Q: What does HSE06 give for AgCuZnGeTe4 [I-4]?
A: The calculated minimum direct band gap is 0.99 eV and the calculated E$_{gap}$ with SO coupling is 0.73 eV.

Task: estimate the r2SCAN result for CrMoO$_{4}$ [Cmmm, orthorhombic].
Answer: E$_{f}$ -2.25 eV per atom

Q: What does r2SCAN give for the (021) surface of MnFe4Ga [P-1]?
A: The WF is 4.58 eV.

Q: What does r2SCAN give for V$_{3}$CP [Cmcm, orthorhombic]?
A: The E$_{f}$ is -0.79 eV per atom.

Q: What does r2SCAN+DMFT at 600 K with a fixed double counting, paramagnetic give for ScWTc2 [Fm-3m]?
A: The E$_{g}$ (DMFT, paramagnetic) is 0.0 eV, the mass enhancement m*/m from DFT+DMFT is 1.10, the instantaneous local moment (DFT+DMFT) is 1.64 Bohr magnetons and the local magnetic moment at long times in dynamical mean-field theory is 0.13 Bohr magnetons.

Q: What does r2SCAN give for the KLiBeF$_{4}$ (0001) surface [P6$_{3}$, hexagonal] (remark: may be polar)?
A: The specific surface energy is 0.52 J/m².

Task: estimate the HSE06 result for NaPbF$_{3}$ [R3c, rhombohedral].
Answer: calculated energy gap 5.74 eV

Task: estimate the r2SCAN result for the Heusler Co$_{2}$TaGa (211) surface.
Answer: WF 4.02 eV

Task: estimate the r2SCAN+rVV10 result for ordered Ba$_{0.5}$Ca$_{0.5}$P$_{2}$O$_{6}$ [P2$_{1}$/c, monoclinic].
Answer: B$_{0}$ 44 GPa

Task: estimate the r2SCAN result for the B2 TiBe (221) surface.
Answer: specific surface energy 2.78 J/m²

Task: estimate the PBEsol result for Fe$_{7}$Al$_{12}$ [P$\bar{1}$, triclinic].
Answer: B$_{0}$ 137 GPa

Q: What does r2SCAN give for LaRu$_{5}$ [P6/mmm, hexagonal]?
A: The magnetic moment per atom is 0.81 μB per atom.

Q: What does r2SCAN give for Zr$_{4}$Ti$_{3}$ [P$\bar{6}$, hexagonal]?
A: The modulus of rigidity is 49 GPa and the Young's modulus is 124 GPa.

Q: What does PBEsol+DMFT at 600 K with a fixed double counting give for LuMo$_{6}$S$_{8}$ [R$\bar{3}$, rhombohedral]?
A: The magnetic-ion PDOS normalized to the total DOS at the poorer DMFT gap edge (0 when the gap is absent or determined by a wide band) is 0.00 %.

Task: estimate the r2SCAN result for FeNi$_{3}$Al$_{2}$ [P$\bar{3}$m1, trigonal].
Answer: E$_{f}$ -0.47 eV per atom

Task: estimate the r2SCAN+rVV10 result for monoclinic Na$_{3}$YCl$_{6}$ [P2$_{1}$/c, monoclinic].
Answer: volume per atom 24.3 Å³/atom
As measured, it has a volume of 25.23 Å³/atom (293 K, diffraction).

Task: estimate the r2SCAN result for LuPdGe [P-62m].
Answer: calculated density 10.70 g/cm³, formation energy with respect to competing phases 16 meV/atom, cohesive energy 5.08 eV per atom and total DOS at the Fermi energy 0.51 per eV per atom

Q: What does r2SCAN+rVV10 give for the AuInI$_{4}$ (001) surface [P2$_{1}$/m, monoclinic]?
A: The specific surface energy is 0.10 J/m².

Task: estimate the HSE06 result for Sc2TiO5 [Cmc21].
Answer: calculated minimum direct band gap 5.02 eV

Q: What does AFQMC on cohesion (against r2SCAN+rVV10) give for Li$_{2}$SnCl$_{6}$ [P$\bar{3}$1m, trigonal]?
A: The auxiliary-field quantum Monte Carlo correction to the cohesive energy is -0.02 eV per atom.

Task: estimate the r2SCAN result for Ca$_{2}$As$_{3}$ [P2/c, monoclinic].
Answer: B$_{0}$ 46 GPa

Task: estimate the r2SCAN result for PrGa$_{5}$ [Immm, orthorhombic] (nonmagnetic calculation).
Answer: volume per atom 20.1 Å³/atom

Q: What does r2SCAN give for ReMnIr$_{6}$ [P4/mmm, tetragonal]?
A: The volume per atom is 14.2 Å³/atom.

Q: What does HSE06 give for CuAl5S8 [F-43m]?
A: The calculated energy gap is 2.49 eV.

Task: estimate the HSE06 result for Ra$_{3}$SrN$_{2}$F$_{2}$ [Cm, monoclinic].
Answer: calculated energy gap 1.79 eV

Q: What does r2SCAN give for Ca4NiZn3 [Pmm2]?
A: The calculated density is 3.45 g/cm³, the formation energy with respect to competing phases is 17 meV/atom, the cohesive energy is 2.38 eV per atom and the total DOS at the Fermi energy is 0.67 per eV per atom.

Q: What does DD-r2SCANH with spin-orbit coupling give for NaCd$_{2}$InTe$_{4}$ [I$\bar{4}$2m, tetragonal]?
A: The DD-r2SCANH minimum direct gap minus fundamental gap is 0.00 eV.

Q: What does r2SCAN give for RaPd2P4 [I4/mmm]?
A: The E$_{f}$ is -0.72 eV per atom.

Q: What does r2SCAN give for Mg2ZnP2 [Ibca]?
A: The magnetic moment per atom is 0.00 μB per atom.

Q: What does r2SCAN give for gamma-Li$_{2}$BeSiO$_{4}$?
A: The modulus of rigidity is 70 GPa and the Young's modulus is 174 GPa.

Q: What does r2SCAN+D4 give for 1T-TiTe$_{2}$ [P$\bar{3}$m1, trigonal]?
A: The calculated density is 6.06 g/cm³ and the total DOS at the Fermi energy is 0.41 per eV per atom.
As measured, it has a density of 6.24 g/cm³.

Task: estimate the HSE06 result for Na$_{4}$OCl$_{2}$ [I4/mmm, tetragonal].
Answer: calculated energy gap 3.59 eV